formula  symmetry  case  experimental value  functional  calculated minimum vertical band gap [eV]
cubic zinc oxide  F$\bar{4}$3m  -2% (111) biaxial strain  unstrained ZnO (zinc blende, F-43m): band gap = 3.27 eV  r2SCAN meta-GGA  1.130
Cd2HgS3  P3m1  -  -  HSE06@PBE  1.328
tetragonal Ga$_{2}$AlN$_{3}$  I$\bar{4}$m2  -  Ga2AlN3 (alloy, P63mc): band gap = 4.09 eV (film, photoluminescence peak)  HSE06@PBE  3.765
tetragonal ordered Mg$_{0.5}$Hg$_{0.5}$Se  P$\bar{4}$m2  -  -  HSE06@PBE  1.479
c-boron nitride  -  +1% (110) biaxial strain  BN (hexagonal (h-BN), P63/mmc): smallest direct gap = 6.4 eV (film, 300 K, photocurrent spectroscopy)  HSE06@PBE  10.30
cubic aluminum arsenide  -  -  smallest direct gap = 3.13 eV (Gamma-Gamma)  GW (G0W0 from PBE)  2.996
BeTe  F-43m  +1% uniaxial strain along [111]  unstrained BeTe (F-43m): smallest direct gap = 4.2 eV  mBJ  4.056
zinc-blende gallium antimonide  -  at 1 GPa  GaSb (F-43m) at ambient pressure: band gap = 0.67 eV (direct)  B3PW91  1.200
stishovite (silica)  -  at 4 GPa  SiO2 (P42/mnm) at ambient pressure: optical gap = 8.75 eV (single crystal, 290 K, optical absorption threshold)  B3LYP  8.063
cubic strontium bromide  Fm$\bar{3}$m  lattice fixed to that of SrCl$_{2}$  -  r2SCAN meta-GGA  4.756
B1 calcium telluride  -  -1% (001) biaxial strain  -  HSE06@PBE  3.498
Föppl-structure lithium peroxide  -  at 4.5 GPa  LiO (P63/mmc) at ambient pressure: optical gap = 3.0 eV (powder, 295 K, UV/Vis diffuse reflectance)  BLYP+D3(BJ)  1.937
rhombohedral ordered Hg$_{0.5}$Zn$_{0.5}$S$_{0.5}$Se$_{0.5}$  R3m  -  -  HSE06 hybrid DFT  0.811
cubic potassium iodide  Fm$\bar{3}$m  at 3 GPa  KI (rocksalt, Fm-3m) at ambient pressure: band gap = 6.0 eV  GW (G0W0 from PBE)  6.389
tetragonal ordered Ga$_{0.5}$Al$_{0.5}$N  P4/mmm  at 5 GPa  -  GW (G0W0 from PBEsol)  3.792
Al2GaN3  Immm  -  Al2GaN3 (alloy, P63mc): band gap = 4.87 eV (film, optical transmittance and reflectance)  DFT (PBEsol)  2.840